Calculated properties

Task: estimate the HSE06+D3(BJ) result for C10H10Br4N2Zn [P21/c] (with the lattice vectors of C10H10Cl4N2Zn).
Answer: computed minimum vertical band gap 2.909 eV

Task: estimate the HSE06+D3(BJ) result for Zr3TiS4Se4 [P3m1].
Answer: computed minimum vertical band gap 1.336 eV

Task: estimate the HSEsol result for corundum-type Ta2Mg4O9 (biaxially strained by -2% in the (11-20) plane).
Answer: computed minimum vertical band gap 5.672 eV

Q: What does DFT (PBEsol) give for AlLaP2O6 [R-3m] (at a pressure of 15 GPa)?
A: The computed minimum vertical band gap is 3.129 eV.

Q: What does PBE0 give for KCdCO3F [P-6m2]?
A: The computed minimum vertical band gap is 4.385 eV.
As measured, it has an optical gap of 5.11 eV (powder, diffuse reflectance).

Task: estimate the DFT (r2SCAN) result for Na2SiMoN4 [I-4] (+4.5% biaxial strain in the (001) plane).
Answer: computed minimum vertical band gap 2.787 eV

Task: estimate the vdW-DF result for SnLi2Br6 [P-31m].
Answer: computed minimum vertical band gap 1.356 eV

Q: What does HSE03 give for CdHgZn3Se5 [Imm2] (+2% biaxial strain in the (001) plane)?
A: The computed minimum vertical band gap is 1.286 eV.